DFT results

| formula | symmetry | case | method | remark | result | measured |
|---|---|---|---|---|---|---|
| YMnFeGe2(100) surface | No. 119 | 5.8 Å film | HSE | doubtful: it includes the strain energy of another functional's geometry | surface energy 1.68 J/m2 | - |
| BaPd2InAl | No. 129 | - | PET-OMAD-S (machine-learned potential) | - | lowest optical phonon at the zone centre (negative if imaginary) 47.53 cm⁻¹ | - |
| CdZnTe2 | No. 160 | substitutional Cu on the Zn site (Cu(Zn)), 1 in 7 | r²SCAN | - | substitution energy 1.37 eV | - |
| MgCd3STe3 | P3m1 | (11-20) surface, 6.7 Å film | r²SCAN | - | electron affinity 3.36 eV | - |
| CuIn | No. 12 | substitutional Ge on the In site (Ge(In)) (next to 6 Cu and 6 In), 1 in 15 | LDA | doubtful: it includes the strain energy of another functional's geometry | substitution energy 0.30 eV | - |
| La2Pt3InSi4 | C222 | Ge substituting for Si (site 3 of 3), 1 in 12 | rev-vdW-DF2 | - | density of states within about 0.4 eV of the Fermi level 0.304 states/eV per atom | - |
| NaLaSe2 | No. 166 | neutral Se-site vacancy (V(Se)), 52-atom cell | GGA-PBEsol | doubtful: the moment doesn't fit the electron count, so bands are partly filled on this k-mesh | net spin moment of the cell 1.246 μB; largest spin moment on one atom 0.069 μB | - |
| MnRuBi2P2 | No. 6 | - | GGA-PBEsol | doubtful: it relaxed to a cell whose proportions differ from the given one's by over 8% | net magnetic moment 0.13 μB/atom | - |
| Rb2NaRhF6 | No. 225 | - | HSE | - | lattice constant a 8.547 Å; density 4.370 g/cm³; mean distance to the nearest neighbour 2.220 Å; shortest distance between two atoms 1.979 Å | a = 8.492 Å (diffraction), density 4.42 g/cm³ (elpasolite, powder) |
| super-Cmcm indium monoantimonide | - | substitutional W on the In site (W(In)) (site 1 of 2), 1 in 12 | HISS | doubtful: the cells may differ in a second way, such as a distortion that only some of them made, so their differences needn't come from the stated change | density of states within about 0.4 eV of the Fermi level 0.341 states/eV per atom | - |
| ScBiSe3 | No. 11 | - | LDA | - | mean electron effective mass 0.61 m_e | - |
| Pd2GeSi(110) surface | No. 99 | 19.3 Å film | r²SCAN | - | surface energy 0.72 J/m2 | - |
| Ba2Cu2BiS5 | No. 12 | - | r²SCAN | - | lattice constant a 13.60 Å; lattice constant b 4.081 Å; lattice constant c 9.436 Å; density 5.408 g/cm³; mean distance to the nearest neighbour 2.553 Å; β of the conventional cell 115.3 ° | - |
| InGaAl3P5 | No. 160 | - | PET-OMat-S (machine-learned potential) | - | shear modulus (Hill average) 43.59 GPa; Young's modulus (Hill average) 109.7 GPa; elastic constant C11 139.6 GPa; elastic constant C12 46.59 GPa; elastic constant C13 38.03 GPa; elastic constant C33 155.6 GPa | - |
| lithium hexafluoroplumbate(IV) (Li2PbF6) | No. 162 | (11-20) facet, 10.1 Å film | vdW-DF3-opt2 | doubtful: it includes the strain energy of another functional's geometry | surface energy 0.92 J/m2 | - |
| BaPbZr2O6 | Cm | H substituting for O (site 4 of 4), 1 in 18 | r2SCAN+rVV10 | - | substitution energy 5.56 eV | - |